| compound | symmetry | system | theory | remark | result | experiment |
|---|---|---|---|---|---|---|
| CsCl-type AuLi | - | - | DFT (PBE) | doubtful | mean Fermi speed 9.081 10⁵ m/s | - |
| RhSi | P2₁/c | under biaxial strain of -2.25% in the (001) plane | PET-OMAD-S (machine-learned potential) | - | strain energy per atom 14.55 meV/atom; mean in-plane stress (negative in compression) -8.153 GPa | - |
| AlCuN₂Rb | P4̄m2 | under biaxial strain of +1% in the (001) plane | HSEsol | - | net magnetic moment μ 0.20 Bohr magnetons per atom | - |
| Au₂O₄PbSn | P3̄m1 | external pressure of 2.5 GPa | DFT (PBE) | - | density of states N(E) averaged over approximately E_F ± 0.2 eV 0.355 states/eV per atom | - |
| ordered Cd₀.₅Zn₀.₅S | P3m1 | - | DFT (PBEsol) | - | low-frequency dielectric constant 9.4 | - |
| In₂N₄ScY | Pmm2 | - | DFT (PBE) | - | incompressibility 164 GPa | - |
| CdCuPdSr | F4̄3m | - | DFT (PBEsol) | - | V/N 20.2 Å³ per atom | - |
| In6Se5S | - | sheet | hybrid DFT (HSE06) | - | E_vac − E_VBM 6.54 eV | - |
| BaMg₂Pb₂ | P4/nmm | under biaxial strain of +0.75% in the (001) plane | PET-OMat-S (machine-learned potential) | - | V/N 31.6 Å³ per atom | unstrained BaMg2Pb2 (P4/nmm): volume = 30.27 Å³/atom (diffraction) |
| VNbO4 | Cmmm | - | DFT (r2SCAN) | doubtful: the cells may be in different spin or electronic states, so their differences needn't come from the stated change | lattice parameter c 3.081 Å; min. V–1NN distance 2.007 Å | - |
| B₂Ga₃N₅ | I4̄m2 | [001]–[110] shear strain: +3% | PBE0 | - | calculated minimum direct band gap 5.030 eV | - |
| Ge₃Ni₄Pt₄V₅ | Pm | - | MACE-MPA-0 (machine-learned potential) | without LO-TO splitting | highest phonon wavenumber at q = 0 (without LO–TO splitting) 255 cm^-1 | - |
| InSn | Imma | - | DFT (r2SCAN) | doubtful: it includes the strain energy of another functional's geometry | energy relative to the C2/m ordering 4.112 meV/atom | - |
| C15 ScAl2 | Fd-3m | - | DFT (PBEsol) | doubtful | density of states N(E) averaged over approximately E_F ± 0.2 eV 0.606 states/eV per atom | - |
| dolomite-type B₂BaO₆Sn | - | in the BaB₂TiO₆ lattice | DFT (PBEsol) | - | mean nearest-neighbour distance 1.563 Å; average nearest-neighbor distance at the 6-coordinate Sn site 2.024 Å | - |
| BiGaIn₂P₂ | P3m1 | under biaxial strain of -1% in the (0001) plane | DFT (LDA) | - | density of states N(E) averaged over approximately E_F ± 0.2 eV 0.033 states/eV per atom; strain energy per atom 2.228 meV/atom; mean in-plane stress (negative in compression) -1.363 GPa | - |